Crystal & Symmetry & Case & Method & Remark & Result & lab value \\
\hline
EuSiZn & P6$_3$/mmc & - & PBEsol+SOC & - & net magnetization 2.31 Bohr magnetons per atom & - \\
CdCu$_2$S$_4$Si & I$\bar{4}$2m & - & PET-OMAD-S (machine-learned potential) & - & compression modulus 82 GPa & - \\
F$_6$FeV & R$\bar{3}$ & - & PBEsol+SOC & - & calculated VBM–CBM gap 0.00 eV & - \\
TaMoS3Te & P3m1 & +2% biaxial strain in the (0001) plane, other dimensions held & r2SCAN+SOC & doubtful: a missing or small moment may come from starting with too little spin, or none & net magnetization 0.01 Bohr magnetons per atom & - \\
FeSbV & P6$_3$/mmc & +3% strain along the [1$\bar{1}$00] axis, no transverse cell relaxation & DFT-PBEsol & - & D(E) averaged from about 0.2 eV below to about 0.2 eV above E$_F$ 1.402 states/eV per atom; strain energy 10.76 meV per atom; uniaxial stress (+ tensile, − compressive) 7.735 GPa & - \\
MgS$_5$Sn$_4$ & R$\bar{3}$m & - & DFT-r2SCAN & - & enthalpy of formation -0.62 eV/atom & - \\
AlAsB$_2$P$_2$ & I$\bar{4}$m2 & (001)-plane biaxial strain: +1% & HSEsol & - & calculated VBM–CBM gap 1.30 eV & - \\
Al$_5$Ir & I4/mcm & - & DFT-HSE06 & doubtful: it includes the strain energy of another functional's geometry & enthalpy of formation -0.56 eV/atom & - \\
Mo2IrNi & Pmmm & - & DFT (LDA) & - & volume per atom 13.5 A^3/atom & - \\
wolframite InO$_4$Ta & P2/c & (001)-plane biaxial strain: -0.5% & PET-OMat-S (machine-learned potential) & without LO-TO splitting & highest-frequency Γ mode without LO–TO splitting 787 1/cm & unstrained InO4Ta (P2/c): highest zone-centre phonon = 829 cm⁻¹ (powder, Raman scattering) \\
SrSiSO6 & P312 & - & DFT-HSE06 & doubtful & directional harmonic mean hole mass ⟨1/m$_h$*⟩⁻¹ 4.809 m_e & - \\
AsLaPt & P$\bar{6}$m2 & - & MACE-MPA-0 (machine-learned potential) & - & volume per atom 22.9 A^3/atom & - \\
FO$_4$RuSr & C2/m & - & DFT (LDA) & - & volume per atom 18.0 A^3/atom & - \\
ordered Ga$_{0.5}$Al$_{0.5}$Sb & P3m1 & - & DFT-r2SCAN & - & calculated VBM–CBM gap 0.49 eV & - \\
Cd$_3$Se$_2$Te$_4$Zn$_3$ & Cm & - & MACE-MPA-0 (machine-learned potential) & - & enthalpy of formation -0.52 eV/atom & - \\
Bi$_2$MgNa$_2$Sr & P$\bar{4}$m2 & - & DFT-r2SCAN & doubtful & directional harmonic mean hole mass ⟨1/m$_h$*⟩⁻¹ 1.389 m_e & - \\